| Crystal | Symmetry | experiment | Functional | Remark | Spin moment of Mn [μB] |
|---|---|---|---|---|---|
| half-Heusler MnPtSn | No. 216 | ordered moment 3.52 μB (cubic half-Heusler, for Mn, 2 K, powder neutron diffraction) | HSEsol | - | 4.33 |
| manganese bismuth telluride | No. 166 | ordered moment 4.04 μB (for Mn, 10 K, neutron powder diffraction) | MS2 | - | 4.35 |
| AlB2-type manganese diboride | - | ordered moment 2.6 μB (for Mn, 77 K) | PBE | - | 2.22 |
| L21 Cu2InMn | - | - | r2SCAN0 | - | 4.46 |
| manganese thiophosphate | No. 12 | ordered moment 4.43 μB (monoclinic layered, antiferromagnetic, for Mn, neutron powder diffraction) | revPBE+D3 | D3 may have made this false | 4.09 |
| tetragonal Mn2Sb | P4/nmm | ordered moment 2.13 μB (Cu2Sb type, for Mn, Mn I site) | vdW-DF2 | - | 3.51 |
| alpha-manganous sulfate | - | ordered moment 4.8 μB (for Mn, at 4.2 K, by neutron diffraction, on a polycrystal) | r2SCAN+D3 | D3 may have made this false | 4.19 |
| manganese(II) niobate | No. 60 | - | LDA | - | 3.70 |